DFT results

Crystal; Space group; System; observed; Method; Result
ScAuGe; P63mc; -; a = 4.308 Å (Guinier powder X-ray diffraction); r²SCAN; "unit-cell parameter a 4.325 Å; c lattice constant 6.916 Å; ρ 9.324 g/cm^3; average nearest-neighbor distance 2.677 Å; minimum first-shell distance around Ge 2.596 Å; distance from Ge to its farthest first-shell neighbor 3.237 Å"
polar orthorhombic ZrO2; -; +2% (100) biaxial strain; unstrained ZrO2 (Pca21): volume = 11.28 Å³/atom (diffraction); PBEsol; volume 11.5 Å3/atom
TiSiO4; F-43m; -; -; PBE; calculated bandgap energy 3.99 eV
Cd2SeS; Pmn2_1, #31; (001) in-plane biaxial strain of +1.5%, no out-of-plane cell relaxation; -; Stillinger-Weber (force field); "strain energy per atom 4.822 meV/atom; mean in-plane stress (negative in compression) 1.911 GPa"